Calculated properties

formula, symmetry, case, functional, result, measured
NiAs-type nickel selenide(10-10) surface, -, 9.5 Å thick film, PBEsol, work function 5.06 eV, -
PdAg2O2, "Immm, No. 71", -, r2SCAN, volume 13.6 Å³/atom, volume 13.56 Å³/atom (diffraction)
2H-molybdenum diselenide, "P63/mmc, No. 194", "neutral Li at an interstitial site, 24-site supercell, μ_Se at the Se-rich limit", PBE+D3(BJ), defect formation energy -0.36 eV, -
CdMgSc6C2, "Fm-3m, No. 225", "Ga replacing Mg, site fraction 1/4", PBEsol, substitution energy -2.02 eV, -
tungsten dioxide, "P21/c, No. 14", -, PBE, density 11.65 g/cm³; mean distance to the nearest neighbour 2.044 Å; lattice constant a 4.854 Å; lattice constant b 4.566 Å; lattice constant c 5.761 Å; β of the conventional cell 105.5 °, "density 10.82 g/cm³ (δ, theoretical (X-ray) density), a = 4.86, c = 2.77 Å (distorted rutile, rutile-type tetragonal cell of distorted structure, on the paper's own axes)"
Rh3Si2, -, "(0001)-oriented film, t ≈ 10 Å, outermost Rh atoms replaced with Pt", LDA, density of states within about 0.2 eV of the Fermi level 0.277 states/eV per atom, -
Mg3CdF8, P2/m, -, GLLB-SC, theoretical band gap 8.53 eV, -
Sc2YN3, -, "(110)-oriented film, approximately 9 Å thick, {100} in cubic notation, with indium replacing the outermost yttrium", r2SCAN+D3(BJ)-ATM, electron affinity 3.37 eV, -